Computed values

Ti2Mo2AgCu3 (P4mm) | DFT (LDA) (remark: doubtful: it includes the strain energy of another functional's geometry) | enthalpy of formation 0.13 eV/atom
La₄CoBi₂ (I4/mmm) | DFT (r2SCAN) | enthalpy of formation -0.79 eV/atom
Pr₂O₂Se (P-3m1) | MS-B86bl | enthalpy of formation -3.07 eV/atom
Hf4ZrBN4 (I4/m) | RPA@r2SCAN | enthalpy of formation -1.61 eV/atom
ordered Mg₀.₅Cd₀.₅CoO₂ (Cmmm) | DFT-PBEsol | enthalpy of formation -1.12 eV/atom
TaTiCo₆ (Pmm2) | MACE-MPA-0 (machine-learned potential) | enthalpy of formation -0.18 eV/atom
CuAlS2 (R3m) | DFT (LDA) | enthalpy of formation -0.87 eV/atom
CoPtNi2 (P4/mmm) | RPA@PBEsol (remark: doubtful: it includes the strain energy of another functional's geometry) | enthalpy of formation -0.09 eV/atom
YScTl₂Se₄ (P2/m) | DFT-PBEsol | enthalpy of formation -1.30 eV/atom
RbAg₂AuS₂ (C2/c) | DFT (r2SCAN) | enthalpy of formation -0.54 eV/atom
ordered Al₀.₅Ga₀.₅N (P3m1), P3m1 atomic arrangement with 12% mixed pairs | r2SCAN+D3(BJ) (remark: doubtful: it includes the strain energy of another functional's geometry) | enthalpy of formation -1.22 eV/atom
Pd5Al3 (Cmmm) | PET-MAD-S 1.6 (machine-learned potential) | enthalpy of formation -0.84 eV/atom
MgCN₂ (I-42d) | DFT (LDA) | enthalpy of formation -0.68 eV/atom; vs lab value: MgCN2 (R-3m): formation enthalpy = -61 kcal/mol (298 K)
Ti₇W₆O₃₀ (P3) | r2SCAN+rVV10 | enthalpy of formation -2.75 eV/atom
Sr₂Sb₂O₂Se₃ (C2/m) | MACE-MPA-0 (machine-learned potential) | enthalpy of formation -1.60 eV/atom
Sr₂Sc₂Se₅ (Ima2) | PET-OMAD-S (machine-learned potential) | enthalpy of formation -1.77 eV/atom
ordered Mn₈Si₀.₅Ge₀.₅ (C2/m) | DFT-PBEsol | enthalpy of formation -0.10 eV/atom
Cu₂CdSiSe₄ (Ama2) | DFT (r2SCAN) | enthalpy of formation -0.35 eV/atom
YGe₂ (I4/mmm) | RPA@r2SCAN | enthalpy of formation -0.38 eV/atom
LiBiSi₂O₆ (R3) | RPA@r2SCAN | enthalpy of formation -2.27 eV/atom
Ni2Cu3Au3 (P2/m) | vdW-DF-cx (remark: doubtful: it includes the strain energy of another functional's geometry) | enthalpy of formation 0.09 eV/atom
Na₂TlInCl₄ (Imma) | DFT-PBEsol | enthalpy of formation -1.33 eV/atom
Cd2MgSSe2 (P-3m1) | PET-MAD-S 1.6 (machine-learned potential) | enthalpy of formation -0.95 eV/atom
Ir₂RhAl₄ (R-3m) | PET-OMat-S (machine-learned potential) | enthalpy of formation -0.90 eV/atom
MoCo₃Si₄ (R3) | DFT (r2SCAN) | enthalpy of formation -0.31 eV/atom
GeTe₂ (P4₁2₁2) | DFT-PBEsol | enthalpy of formation 0.08 eV/atom
K₂UO₄ (Cmmm) | hybrid DFT (HSE06) | enthalpy of formation -2.74 eV/atom; vs lab value: K2UO4 (I4/mmm): formation enthalpy = -1921 kJ/mol (298.15 K, National Bureau of Standards evaluation of thermochemical measurements)
TaNi₆Ge (P4/mmm) | PET-OMat-S (machine-learned potential) | enthalpy of formation -0.31 eV/atom
Cr₅W₂ (I4/mmm) | DFT (r2SCAN) (remark: doubtful: a missing or small moment may come from starting with too little spin, or none) | enthalpy of formation 0.30 eV/atom
ordered Ba₁.₅Sr₀.₅SnO₄ (Amm2) | DFT (r2SCAN) | enthalpy of formation -2.65 eV/atom
Ba3GeO (Pm-3m) | DFT-PBEsol | enthalpy of formation -1.31 eV/atom
HgSnGePAs (Pm) | SOGGA | enthalpy of formation 0.02 eV/atom